[HSE06] tetragonal Sc2ZrGaN (space group P4/mmm, tetragonal): density of states N(E) averaged over approximately EF ± 0.2 eV = 0.390 states/eV per atom
[PBEsol] rhombohedral magnesium monosulfide (space group R3m, rhombohedral): mean atomic volume = 22.6 Å^3/atom [experiment: MgS (Fm-3m): volume = 17.61 Å³/atom (diffraction)]
[HSE12] Hg2BC2 (space group I4/mmm): mean atomic volume = 13.8 Å^3/atom
[r2SCAN] ScCo2Sn (space group Fm-3m): mean atomic volume = 14.7 Å^3/atom [experiment: volume = 14.81 Å³/atom (diffraction)]
[Stillinger-Weber (force field)] tetragonal Hg3ZnSe4 (space group I-42m, tetragonal): bulk modulus B = 55 GPa
[SCAN+rVV10] hexagonal Ta2Al (space group P6_3/mmc, hexagonal): density of states N(E) averaged over approximately EF ± 0.2 eV = 0.625 states/eV per atom
[r2SCAN] Ga2AlBN4 (space group P-42m): mean atomic volume = 9.6 Å^3/atom
[HSE06+BSE] triclinic calcium pyrovanadate (space group P-1, triclinic): binding energy of the first direct exciton = 1.823 eV, lowest optically allowed excitonic transition energy = 3.494 eV, refractive index at λ = 589 nm from the Bethe–Salpeter equation = 2.129
[LDA] cubic Sr2FeH6 (space group Fm-3m, cubic) (remark: doubtful): direction-averaged hole mass mh (harmonic mean) = 7.185 m0
[PBEsol] rhombohedral Sn2InN (space group R3m, rhombohedral): density of states N(E) averaged over approximately EF ± 0.2 eV = 0.381 states/eV per atom, mean carrier speed at the Fermi energy = 8.325 10⁵ m/s
[SevenNet-l3i5 (machine-learned potential)] tetragonal Ba2CrO4 (space group I4/mmm, tetragonal): mean atomic volume = 15.7 Å^3/atom [experiment: Ba2CrO4 (Pna21): volume = 16.76 Å³/atom (diffraction)]
[PBEsol] triclinic PbMgCd2TeSSe2 (space group P1, triclinic): formation energy = -0.60 eV/atom